Simulation summary

With r²SCAN+U, we obtain for CuNiF<sub>5</sub> (P-1) a volume of 10.9 Å3/atom.

Calculations on cubic SrMn<sub>7</sub>O<sub>12</sub> with DFT (r2SCAN) yield an E<sub>f</sub> of -2.23 eV atom⁻¹.

Calculations on orthorhombic LaYO<sub>3</sub> (Pnma) with hybrid DFT (HSE06) yield a magnetic moment per atom of 0.00 μ_B/atom.

With DFT (r2SCAN), we obtain for MnRhIr<sub>2</sub>Si<sub>2</sub> (Pm) a ρ of 11.97 g/cm³, an E<sub>coh</sub> of 6.06 eV atom⁻¹ and an electronic density of states at the Fermi level N(E<sub>F</sub>) of 0.414 per eV per atom.

With r²SCAN+U+V (U and V by linear response), we obtain for Mn<sub>2</sub>CrCl<sub>6</sub> (Pnnm) (element: Cr) a maximum local magnetic moment (r2SCAN+U+V) of 4.51 μ_B.

Calculations on Pb(OH)<sub>4</sub> (Pc) with r²SCAN+rVV10 yield an E<sub>f</sub> of -1.00 eV atom⁻¹.

With DFT (r2SCAN), we obtain for CsLiAs2O6 (P1) a volume of 16.5 Å3/atom.

With r²SCAN+rVV10, we obtain for RbOH·4H<sub>2</sub>O (Imm2) a magnetic moment per atom of 0.00 μ_B/atom.

Calculations on TcN (P4<sub>2</sub>/mmc) with DFT (PBE) yield a volume of 11.2 Å3/atom.

Calculations on Cs<sub>3</sub>Mn<sub>4</sub>P<sub>3</sub>Cl<sub>2</sub> (P4/mmm) with DFT (r2SCAN) yield a volume of 26.1 Å3/atom.

Calculations on Cr<sub>4</sub>CoGaGe<sub>2</sub> (I4/mcm) (double counting: fixed, kelvin: 600) with PBEsol+DMFT at 600 K with a fixed double counting yield a minimum of the magnetic-ion character at the VBM and at the CBM (DMFT, 0 if gapless or if the gap is set by a wide band) of 0.0 %.

Calculations on ordered MnRh<sub>2</sub>Se<sub>1.5</sub>S<sub>2.5</sub> (R3m) with DFT (r2SCAN) yield an E<sub>f</sub> of -0.71 eV atom⁻¹.

Calculations on ScMgSi (Cmcm) with DFT (r2SCAN) yield a volume of 20.0 Å3/atom.

Calculations on hexagonal FeInO3 (P63/mmc) with PBEsol+DMFT at 600 K yield a magnetic-ion share of the DOS at whichever edge of that gap has the smaller share of 0.0 %.

Calculations on CoNi3Al3Si (P1) with DFT (r2SCAN) yield a volume of 11.6 Å3/atom.

With DFT (r2SCAN), we obtain for Zn3WN4 (Pmn21) an E<sub>f</sub> of -0.42 eV atom⁻¹.

Calculations on Lu3InO6 (R-3) with DFT-LDA yield a calculated band-gap energy of 3.24 eV.

With r²SCAN+U, we obtain for V2SeBr3 (Ima2) (remark: the magnetic order is undecided) a maximum local magnetic moment of 2.53 μ_B, a saturation magnetic polarisation J<sub>s</sub> of 0.38 T and an E(lowest non-FM order) − E(FM) of 1 meV per magnetic atom.

With HSE06+D3, we obtain for NbBr<sub>4</sub> (C2/m) a magnetic moment per atom of 0.00 μ_B/atom.

With PBE0, we obtain for ThZr2F12 (C2/m) a volume of 13.7 Å3/atom. Experimentally, it has a volume of 13.59 Å³/atom (293 K, diffraction).

Calculations on CuV2S4 (Fd-3m) with DFT (PBE) yield an E<sub>f</sub> of -0.78 eV atom⁻¹.

With r²SCAN+rVV10, we obtain for YbZn<sub>2</sub>Sb<sub>2</sub> (P-3m1) a ρ of 7.40 g/cm³, an energy above the lowest-energy combination of other phases of -24 meV atom⁻¹, an E<sub>coh</sub> of 2.77 eV atom⁻¹ and an electronic density of states at the Fermi level N(E<sub>F</sub>) of 0.23 per eV per atom.

With PBE linear response, we obtain for Fe<sub>3</sub>Ir<sub>3</sub>Ga<sub>2</sub> (P-4m2) (transition: Curie) a paramagnetic Curie temperature θ<sub>p</sub> from linear-response theory of 1083 K, a magnon bandwidth from linear-response theory of 523 meV and a spin-wave stiffness D from linear response of 504 meV Å².

Calculations on Tl<sub>3</sub>Cu<sub>8</sub>S<sub>7</sub> (Pmm2) with DFT (r2SCAN) (remark: the magnetic order is undecided) yield a maximum local magnetic moment of 0.08 μ_B, a saturation magnetic polarisation J<sub>s</sub> of 0.01 T, an unsigned degree of spin polarisation at E<sub>F</sub> of 6 % and an E(lowest non-FM order) − E(FM) of 1 meV per magnetic atom.